## Ta<sub>5</sub>C<sub>6</sub> in P6<sub>3</sub>/mcm
PET-OMat-S (machine-learned potential) results
frequency of the lowest Γ-point optical mode (negative values denote imaginary frequencies): 89.67 cm⁻¹

## rutile iridium oxide, under biaxial strain of +0.5% in the (110) plane
MACE-MPA-0 (machine-learned potential) results
frequency of the lowest Γ-point optical mode (negative values denote imaginary frequencies): 137.9 cm⁻¹

## beta-Si3N4 in P63/m, -1.6% biaxial strain in the (10-10) plane
DFT-PBEsol results
frequency of the lowest Γ-point optical mode (negative values denote imaginary frequencies): 170.2 cm⁻¹
average high-frequency dielectric constant: 4.295
experimental value: unstrained Si3N4 (P63/m): electronic permittivity 4

## NbTaCSi in Pmm2
DFT-PBEsol results
frequency of the lowest Γ-point optical mode (negative values denote imaginary frequencies): 124.3 cm⁻¹

## InGa<sub>2</sub>Al<sub>3</sub>N<sub>6</sub> in P3m1, under biaxial strain of -2.4% in the (10-10) plane
DFT-PBE results
frequency of the lowest Γ-point optical mode (negative values denote imaginary frequencies): 64.84 cm⁻¹
average high-frequency dielectric constant: 5.462
long-wavelength refractive index n<sub>∞</sub> averaged over polarisation directions: 2.337

## InGa2AlSb4 in Pmm2, at 2 GPa
DFT-PBEsol results
frequency of the lowest Γ-point optical mode (negative values denote imaginary frequencies): 33.96 cm⁻¹

## InGaSe<sub>2</sub> in R3m, under biaxial strain of +2% in the (0001) plane
DFT (LDA) results
frequency of the lowest Γ-point optical mode (negative values denote imaginary frequencies): 47.05 cm⁻¹

## SiGe in P3m1, [0001] axis strained uniaxially by +1.5%
PET-OMat-S (machine-learned potential) results
frequency of the lowest Γ-point optical mode (negative values denote imaginary frequencies): 47.30 cm⁻¹

## MoSSe in P-6m2
GFN1-xTB (tight binding) results
remark: doubtful: it relaxed to a cell whose proportions differ from the given one's by over 8%
frequency of the lowest Γ-point optical mode (negative values denote imaginary frequencies): 19.41 cm⁻¹

## Cd<sub>4</sub>Ni<sub>2</sub>Se<sub>3</sub>Te<sub>3</sub> in Pm
SevenNet-l3i5 (machine-learned potential) results
frequency of the lowest Γ-point optical mode (negative values denote imaginary frequencies): 11.10 cm⁻¹

## Sc2Ga2AlN5 in I-4m2
PET-OMAD-S (machine-learned potential) results
frequency of the lowest Γ-point optical mode (negative values denote imaginary frequencies): 98.62 cm⁻¹

## Ta2NbC3 in I4/mmm
DFT-PBE results
frequency of the lowest Γ-point optical mode (negative values denote imaginary frequencies): 132.4 cm⁻¹